Calculations on GeSi$_{4}$C$_{5}$ [P3m1] with PET-MAD-S 1.6 (machine-learned potential) (remark: without LO-TO splitting) yield a highest optical phonon frequency at Γ of 905 cm-1.

Calculations on Cu$_{2}$CsBr$_{3}$ [Cmcm] (-3.6% biaxial strain in the (001) plane) with DFT (PBE) (remark: without LO-TO splitting) yield a highest optical phonon frequency at Γ of 198 cm-1.

With SevenNet-0 (machine-learned potential), we obtain for aluminum niobate (AlNbO$_{4}$) [P$\bar{4}$m2] (remark: without LO-TO splitting) a highest optical phonon frequency at Γ of 700 cm-1.

With PBE+D3(BJ), we obtain for wurtzite copper(I) chloride (remark: without LO-TO splitting) a highest optical phonon frequency at Γ of 271 cm-1. In experiments on CuCl (F-43m), the highest zone-centre phonon is 166 cm⁻¹ (4.2 K, inelastic neutron scattering).

Calculations on GaInN$_{2}$ [P3m1] (+2% biaxial strain in the (0001) plane) with DFT (PBE) (remark: without LO-TO splitting) yield a highest optical phonon frequency at Γ of 602 cm-1.

Calculations on ScB$_{5}$N$_{6}$ [P$\bar{6}$2m] with PET-OMat-S+D3(BJ) (machine-learned potential) (remark: without LO-TO splitting) yield a highest optical phonon frequency at Γ of 1576 cm-1.

Calculations on TiZrSrBaO$_{6}$ [Pmm2] with DFT (PBEsol) (remark: without LO-TO splitting) yield a highest optical phonon frequency at Γ of 779 cm-1.

Calculations on CuBiSe2 [R3m] with SevenNet-0 (machine-learned potential) (remark: without LO-TO splitting) yield a highest optical phonon frequency at Γ of 169 cm-1.

With DFT (PBE), we obtain for cubic BAs [F-43m] (remark: without LO-TO splitting) a highest optical phonon frequency at Γ of 679 cm-1. Experimentally, it has a highest zone-centre phonon of 698 cm⁻¹ (zinc blende, single crystal, 294 K, Raman spectroscopy).

Calculations on ZnBaSeTe [R3m] with PET-OMat-S (machine-learned potential) (remark: without LO-TO splitting) yield a highest optical phonon frequency at Γ of 138 cm-1.

With GFN1-xTB (tight binding), we obtain for Co4NiSi10 [Immm] (remark: without LO-TO splitting) a highest optical phonon frequency at Γ of 385 cm-1.

With DFT (PBEsol), we obtain for In$_{2}$BSb$_{3}$ [P$\bar{3}$m1] (remark: without LO-TO splitting) a highest optical phonon frequency at Γ of 338 cm-1.